First-principles data

Within r²SCAN0, Na6Si3OS8 (space group P21/c) is found to have a V/N of 21.8 Å³ per atom.
Within HSE06 hybrid DFT, B2 YRh (space group Pm-3m) is found to have a heat of formation of -1.00 eV atom⁻¹. In the lab, it shows a formation enthalpy of -152 kJ/mol, or -0.789 eV/atom.
AlB2-type B<sub>2</sub>Sc was studied in r²SCAN0, where its orientation-averaged shear modulus G equals 216 GPa, its E (polycrystalline average) equals 479 GPa, its ν (polycrystalline) equals 0.109, its elastic tensor component C<sub>11</sub> equals 538 GPa, its elastic tensor component C<sub>12</sub> equals 53.4 GPa and its elastic tensor component C<sub>13</sub> equals 59.4 GPa. Experimentally, it has a Young's modulus of 480 GPa (experiment quoted from Levchenko et al.).
zinc-blende CdSe (space group F-43m) was studied in optB88-vdW, where its orientation-averaged shear modulus G equals 13.7 GPa, its E (polycrystalline average) equals 37.4 GPa, its ν (polycrystalline) equals 0.368, its elastic tensor component C<sub>11</sub> equals 57.5 GPa, its elastic tensor component C<sub>12</sub> equals 42.3 GPa and its elastic tensor component C<sub>13</sub> equals 42.3 GPa. Experimentally, CdSe (F-43m) has a Young's modulus of 53 GPa (film, on GaSb (211)B substrate, nanoindentation). Experimentally, CdSe (P63mc) has a shear modulus of 15.3 GPa and a Poisson's ratio of 0.38 (polycrystal, 295 K, from pulse-echo speeds of sound).
Within HSE06+D3, orthorhombic PdS2 (space group Pbca) is found to have a computed electronic band gap of 0.82 eV. In experiments on it, the band gap is 0.7 eV.
Within HSEsol, perovskite YTiO3 (space group Pnma) is found to have a net magnetic moment μ of 0.20 μB per atom. When YTiO3 (Pnma) is measured, the saturation moment per atom is 0.166 μB (single crystal).
Within SCAN, CCr<sub>2</sub>Ge MAX phase is found to have an incompressibility of 135 GPa. In experiments on it, the bulk modulus is 169 GPa (powder, synchrotron XRD in a diamond anvil cell to 48 GPa).
Within MS2, spinel CuRh<sub>2</sub>S<sub>4</sub> is found to have a v<sub>L</sub> of 5.30 km s⁻¹, a transverse speed of sound of 2.32 km s⁻¹ and a Debye characteristic temperature of 303 K.
AlB2-type MnB2 (space group P6/mmm) was studied in rVV10, where its heat of formation equals -0.24 eV atom⁻¹. As measured, it has a formation enthalpy of -94.14 kJ/mol, or -0.3252 eV/atom (298 K).
orthorhombic Eu<sub>3</sub>S<sub>9</sub>Sb<sub>4</sub> (space group Pnma, orthorhombic) was studied in PBE+D3, where its heat of formation equals -1.07 eV atom⁻¹.
Within PBE+D3, γ-CuI (space group F-43m, cubic) is found to have a v<sub>L</sub> of 3.34 km s⁻¹, a transverse speed of sound of 1.58 km s⁻¹ and a Debye characteristic temperature of 175 K. In the lab, it shows a longitudinal speed of sound of 2.797 km/s (zincblende, single crystal, 300 K, Hill average of single-crystal constants, ultrasonic pulse) and a Debye temperature of 165 K (from elastic constants, from the elastic constants measured by Hanson et al.).
Within LAK, CsCl-type ITl (space group Pm-3m, cubic) is found to have a lattice parameter a of 4.361 Å. In the lab, it shows a = 4.18 Å (CsCl type).
Within r²SCAN+rVV10, cubic CaO<sub>3</sub>Ti is found to have a heat of formation of -3.44 eV atom⁻¹. When CaO3Ti (Pnma) is measured, the formation enthalpy is -1660.6 kJ/mol (298 K).
trigonal Br<sub>2</sub>Mn (space group P-3m1, trigonal) was studied in MS2, where its heat of formation equals -0.97 eV atom⁻¹. Measurements on Br2Mn (P-3m1) find a formation enthalpy of -91 kcal/mol (298 K).
Within HSE06 hybrid DFT, claudetite (As2O3) (space group P21/c) is found to have a heat of formation of -1.20 eV atom⁻¹. When it is measured, the formation enthalpy is -313 kcal/mol for As4O6 (monoclinic, 298 K).
double perovskite La<sub>2</sub>MgO<sub>6</sub>Ti was studied in HSEsol, where its computed minimum direct band gap equals 5.01 eV.
Within BLYP, monoclinic Ba<sub>2</sub>O<sub>7</sub>Si<sub>2</sub>Zn (space group C2/c, monoclinic) is found to have a high-frequency relative permittivity of 3.05.
Within PET-OMATPES (a learned potential that was trained on r²SCAN), at its own relaxed structure and not DFT's, A15 IrV<sub>3</sub> is found to have a heat of formation of -0.55 eV atom⁻¹.
Within BEEF-vdW, YAG (Y3Al5O12) (space group Ia-3d) is found to have a V/N of 11.2 Å³ per atom. When it is measured, the volume is 10.82 Å³/atom (296 K, diffraction).
Within an optimally tuned hybrid with spin-orbit coupling, Rh2S3 (space group Pbcn) (on the r2SCAN structure) is found to have a computed electronic band gap of 0.75 eV. In the lab, it shows a band gap of 0.8 eV (orthorhombic, thermal gap).
tetragonal AlRe<sub>2</sub> (space group I4/mmm, tetragonal) was studied in HSEsol, where its heat of formation equals -0.34 eV atom⁻¹.
Within revPBE, sulvanite Cu3NbSe4 (space group P-43m) is found to have a V/N of 24.4 Å³ per atom.
monoclinic S<sub>3</sub>Ti (space group P2<sub>1</sub>/m, monoclinic) was studied in r²SCANh, where its computed electronic band gap equals 1.05 eV. In experiments on it, the band gap is 0.9 eV (77 K, photocurrent spectroscopy).
skutterudite As<sub>3</sub>Co was studied in rev-vdW-DF2 (remark: without LO-TO splitting), where its highest phonon wavenumber at q = 0 (without LO–TO splitting) equals 311 cm^-1.